Calculations on In4GaAlAs6 in P3m1 with DFT-PBEsol yield a volume per atom of 26.3 Å^3/atom.
With DFT-PBE, we obtain for ordered Si$_{0.5}$Sn$_{0.5}$ in No. 166 (under biaxial strain of -1% in the (11$\bar{2}$0) plane) an E(ε) − E(0) of 2.204 meV atom⁻¹ and a direction-averaged in-plane stress σ$_{ip}$ (positive for tension) of -1.257 GPa.
With PBE+D3(BJ), we obtain for 1T-SnSe2 in P-3m1 (-1.2% biaxial strain in the (0001) plane) an E(ε) − E(0) of 2.822 meV atom⁻¹ and a direction-averaged in-plane stress σ$_{ip}$ (positive for tension) of -1.437 GPa.
Calculations on titanium dioxide in No. 154 with HSEsol yield a calculated bandgap energy of 4.89 eV. Measurements on TiO2 (phase not stated) find a band gap of 3.2 eV (pure).
Calculations on GaNaS$_{2}$ in No. 140 with PET-OMat-S (machine-learned potential) yield a G$_{VRH}$ of 13.54 GPa, a VRH Young's modulus of 35.51 GPa, a C$_{11}$ of 39.66 GPa, a C$_{12}$ of 33.20 GPa, a C$_{13}$ of 6.03 GPa and a C$_{33}$ of 122.3 GPa.
Calculations on cubic perovskite SRO (P = 5 GPa) with DFT-PBEsol yield a net spin moment of 0.21 Bohr magnetons per atom. Experiment gives SrRuO3 (Pnma) a net moment of 0.324 μB/atom (roughly, extrapolated to 0 K, by SQUID magnetometry, on a single crystal).
With DFT-PBEsol, we obtain for AgCu4NiSn2 in Pm a DOS within ~0.2 eV of E$_{F}$ of 0.342 states/eV per atom.
With DFT-PBE, we obtain for ordered Sn$_{0.5}$Ge$_{0.5}$S in No. 99 a harmonic mean of the directional hole effective masses of 0.311 m0.